Calculated properties

## tetragonal Ca₃Si₂P₂N₈ in P-4, tetragonal
an estimate of Ce³⁺'s light (PBEsol ΔSCF and a learned potential's force constants, scaled to measurement) results
estimated photon energy of 5d → 4f emission from trivalent cerium: 2.56 eV

## tetragonal CaSiN₂ in I-42d, tetragonal
an estimate of Ce³⁺'s light (PBEsol ΔSCF and a learned potential's force constants, scaled to measurement) results
estimated photon energy of 5d → 4f emission from trivalent cerium: 2.38 eV

## SrCaSi2N4 in I-4
an estimate of Ce³⁺'s light (PBEsol ΔSCF and a learned potential's force constants, scaled to measurement) results
estimated photon energy of 5d → 4f emission from trivalent cerium: 2.58 eV